orthorhombic Ca2In intermetallic (Pnma, No. 62) (ε_biax = -1% in the (001) plane) was studied in optB88-vdW, where its computed bandgap equals 0.00 eV.
tetragonal Zr5Ti3Co2Ag6 intermetallic (I4mm, No. 107) (at a pressure of 2.5 GPa) was studied in PBEsol, where its a equals 4.094 Å, its cell parameter along the c axis equals 32.11 Å, its volumetric mass density equals 8.422 g cm⁻³, its mean nearest-neighbour (NN) spacing equals 2.782 Å, its shortest Co nearest-neighbour distance equals 2.562 Å and its maximum first-shell bond length around cobalt equals 2.895 Å.
Within r2SCAN+D3(BJ), triclinic C32H22Br2O2 (P-1, No. 2) (at a pressure of 2 GPa) (remark: doubtful) is found to have a reciprocal of the direction-averaged inverse hole effective mass of 1.102 m_e.
tetragonal MnCuCo4Sn2 intermetallic (P4/mmm, No. 123) (ε_biax = +1.5% in the (001) plane) was studied in PBEsol, where its out-of-plane strain ε⊥ for the (001) orientation equals -2.601 %.
Ni2In-type barium difluoride (at a pressure of 16 GPa) was studied in r2SCAN, where its volume equals 14.2 A^3/atom. In the lab, BaF2 (Fm-3m) at ambient pressure shows a volume of 19.86 Å³/atom (diffraction).
Within SCAN, rutile VO2 (P42/mnm) is found to have a magnetization M of 0.33 Bohr magnetons per atom.
cubic Hf4Ag3AuCu16 intermetallic (P-43m, No. 215) was studied in MACE-MPA-0 (machine-learned potential), where its volume equals 14.1 A^3/atom.
Within LDA, monoclinic Br2S2Zr (C2/m, No. 12) is found to have a computed Eg^dir of 1.314 eV.